AK13 predicts that Cs6OTe2 (P-3m1, no. 164) has a theoretical VBM–CBM gap of 3.99 eV. DFT-r2SCAN gives LaLuO3 (Pnma) (-2% uniaxial strain along [100]) a static εr of 33.5. When unstrained LaLuO3 (perovskite, Pnma) is measured, the static permittivity is 22 (single crystal). PET-OMat-S (machine-learned potential) gives ZnSc4As4S (R3m, no. 160) a shear modulus (VRH average) of 5.64 GPa, a polycrystalline Young's modulus (Hill) of 16.34 GPa, a C11 of 59.78 GPa, a C12 of 44.59 GPa, a C13 of 46.72 GPa and a C33 of 85.39 GPa. r²SCAN-L predicts that ordered Cd0.5Hg0.5S (I-42d, no. 122) (+1.5% (100) biaxial strain) has a volume per atom of 26.3 A^3/atom. DFT-r2SCAN predicts that BaTiO3 (Amm2) (+1.5% shear strain between [001] and [010]) has a min. optical phonon freq. at Γ (imag. as negative) of -73.53 cm-1, a direction-averaged optical dielectric constant of 5.303 and a directionally averaged long-wavelength refractive index of 2.303. In experiments on unstrained BaTiO3 (orthorhombic, Amm2), the refractive index is 2.395 (at 589 nm, least principal value). In experiments on unstrained BaTiO3 (tetragonal perovskite, P4mm), the electronic permittivity is 5.3 (single crystal, ellipsometry). PET-OMAD-S+D3(BJ) (machine-learned potential) gives Cd2Al2Se3Te2 (P-3m1, no. 164) a shear modulus (VRH average) of 19.16 GPa, a polycrystalline Young's modulus (Hill) of 50.40 GPa, a C11 of 78.87 GPa, a C12 of 34.93 GPa, a C13 of 27.21 GPa and a C33 of 73.58 GPa. GW (G₀W₀@r²SCAN) predicts that Na2PtSe2 (Cmc21, no. 36) has a theoretical direct band gap of 2.596 eV. HISS gives YCuOTe (P4/nmm, no. 129) (remark: doubtful) an orientationally averaged effective hole mass (harmonic average) of 0.428 m_0. r²SCAN+D3(BJ)-ATM gives ordered Cs0.5Rb0.5LiMgO2 (Cm, no. 8) (remark: doubtful: it includes the strain energy of another functional's geometry) an alloy formation enthalpy from the C2/m parent compounds CsLiMgO2 and RbLiMgO2 of 4.619 meV/atom. HISS predicts that Ba5SrB2P2O6 (P-6m2) has a theoretical VBM–CBM gap of 2.79 eV. DFT-PBEsol gives Hf3N (P6322, no. 182) a min. optical phonon freq. at Γ (imag. as negative) of 83.12 cm-1. N12 predicts that Ga3Bi3Te4Se2 (P-1, no. 2) has a formation energy of -0.20 eV atom⁻¹. DFT-PBEsol predicts that Sr8IrRu3 (Pm-3m, no. 221) (remark: doubtful: the cell and its end members may not have kept one structure) has an alloy formation enthalpy from the Fm-3m parent compounds Sr2Ir and Sr2Ru of -9.929 meV/atom. DFT-HSE06 gives Lu4Ti2MgZnN2 (I4/mmm) (on the lattice of Sc4Ti2MgZnN2) a theoretical VBM–CBM gap of 0.00 eV. DFT-r2SCAN gives SrCu2O2 (I41/amd, no. 141) ([110] axis strained uniaxially by +0.8%) (remark: without LO-TO splitting) a highest-frequency Γ mode without LO–TO splitting of 609 cm-1. DFT-HSE06 gives LiSrP (P4/nmm, no. 129) a lattice parameter a of 4.357 angstrom, a c-axis length of 6.827 angstrom, a density of 3.216 g/cm³ and an average nearest-neighbor distance ⟨dNN⟩ of 2.786 angstrom.